First-principles data

Calculations on ordered W0.5Mo0.5S2 in P-6m2 ([0001] axis strained uniaxially by +3.6%) with optB88-vdW yield a volume of 19.1 Å³/atom. Calculations on ordered W0.5Mo0.5 in Ama2 ([010] axis strained uniaxially by -1.2%) with EAM (force field) yield a volume of 16.5 Å³/atom. With PBE, we obtain for sulvanite-type copper niobium sulfide a volume of 21.4 Å³/atom. In the lab, it shows a volume of 20.80 Å³/atom (294 K, diffraction). Calculations on BaZrSi3O9 in P-6c2 with rigid-ion Morse (force field) yield a volume of 14.7 Å³/atom.